Calculated properties

[r²SCAN] IrCd4 (space group Ccce): atomic volume = 23.6 A^3/atom
[r²SCAN] MnRb2Br2Cl2 (space group Cmm2), 2/2 superlattice (remark: not the ground state): atomic volume = 32.2 A^3/atom
[AM05] RuC (space group P-6m2): atomic volume = 9.6 A^3/atom
[GGA-PBEsol] GdH3 (space group P63/mmc): atomic volume = 9.6 A^3/atom [measured: GdH3 (P-3c1): volume = 10.13 Å³/atom (diffraction)]
[r2SCAN+D3(BJ)] Bi2Ga2SeS (space group Cm), 1/1 superlattice: atomic volume = 27.9 A^3/atom
[PET-MAD-S 1.6 (machine-learned potential)] V5Ru (space group Cmmm): atomic volume = 13.2 A^3/atom
[GGA-PBEsol] Ir2FeCr (space group Pmm2), 1/1 superlattice: atomic volume = 12.4 A^3/atom
[GGA-PBEsol] Zn2SeS (space group P4/mmm), 1/1 superlattice: atomic volume = 17.1 A^3/atom
[MACE-MPA-0 (machine-learned potential)] Ti2Cu5Ni5 (space group Pmmm), 1 + 1 superlattice: atomic volume = 12.1 A^3/atom
[MACE-MPA-0 (machine-learned potential)] SnTi3 (space group Pmmn): atomic volume = 17.9 A^3/atom
[GFN1-xTB (tight binding)] NbSeS (space group P-3m1), 4/4 superlattice (remark: doubtful: it relaxed to a cell whose proportions differ from the given one's by over 8%): atomic volume = 16.3 A^3/atom
[GGA-PBEsol] HfMn2Co2Zn (space group Imm2), 1 + 1 superlattice (remark: not the ground state): atomic volume = 12.5 A^3/atom
[rigid-ion Morse (force field)] SnO2 (space group P42/nmc): atomic volume = 11.8 A^3/atom [measured: SnO2 (P42/mnm): volume = 11.92 Å³/atom (diffraction)]
[r²SCAN] InScTeSe (space group Pm), 2/2 superlattice: atomic volume = 31.0 A^3/atom
[MACE-MPA-0 (machine-learned potential)] In4PN2Sb (space group I-4): atomic volume = 22.1 A^3/atom
[r2SCAN+D3(BJ)] TiHfS4 (space group P-3m1), 3/3 superlattice: atomic volume = 20.8 A^3/atom
[MACE-MPA-0 (machine-learned potential)] CdSiO3 (space group Pm-3m): atomic volume = 9.4 A^3/atom [measured: CdSiO3 (P21/c): volume = 12.62 Å³/atom (293 K, diffraction)]
[PET-OMAD-S (machine-learned potential)] Nb5Ru (space group C2/m): atomic volume = 16.8 A^3/atom
[MACE-MPA-0+D3(BJ) (machine-learned potential)] hexagonal GaP: atomic volume = 20.3 A^3/atom [measured: GaP (F-43m): volume = 20.24 Å³/atom (diffraction)]
[SevenNet-0 (machine-learned potential)] GaAgCuRuSc4 (space group R3m), 1/1 superlattice: atomic volume = 18.3 A^3/atom
[r²SCAN] AuZn3 (space group I4/mmm): atomic volume = 14.8 A^3/atom [measured: AuZn3 (Pm-3n): volume = 15.43 Å³/atom (diffraction)]
[HSE] Nb2Se3 (space group P21/m): atomic volume = 20.1 A^3/atom [measured: volume = 20.02 Å³/atom (diffraction)]
[HSE] In2AgCuTe4 (space group Pm), 2/2 superlattice: atomic volume = 32.6 A^3/atom
[GGA-PBEsol] TlCuO2 (space group P63/mmc): atomic volume = 15.3 A^3/atom